Calculated properties

r2SCAN+rVV10 run on hexagonal LaNiZn (P-62m, #189) finished: V/N = 19.4 Å³ per atom
r2SCAN run on orthorhombic BaCu2Te2 (Pnma, #62) finished: V/N = 25.9 Å³ per atom
HSE06 run on Ag2HgGeTe3S (Cm) finished: V/N = 30.2 Å³ per atom
r2SCAN+U run on orthorhombic Nb8Mo7AsO32 (Fmm2, #42) finished: V/N = 12.1 Å³ per atom
r2SCAN run on TaTc (Pm-3m) finished: V/N = 15.9 Å³ per atom; vs measured: volume = 15.96 Å³/atom (diffraction)
r2SCAN run on WC-type molybdenum monocarbide finished: V/N = 10.3 Å³ per atom
r2SCAN+rVV10 run on monoclinic LiSbBr4 (P2/m, #10) finished: V/N = 28.9 Å³ per atom
r2SCAN+rVV10 run on monoclinic AgGa2AsSe2 (Cc, #9) finished: V/N = 23.9 Å³ per atom
r2SCAN run on monoclinic Cu2HgIn2S5 (Cm, #8) finished: V/N = 22.1 Å³ per atom
HSE06 run on GaTaO4 (C2/m) finished: V/N = 12.4 Å³ per atom
r2SCAN run on monoclinic Ag2Ga2SeS3 (C2, #5) finished: V/N = 22.3 Å³ per atom
r2SCAN run on monoclinic tricalcium magnesium disilicate (P21/c, #14) finished: V/N = 11.7 Å³ per atom; vs measured: volume = 11.68 Å³/atom (diffraction)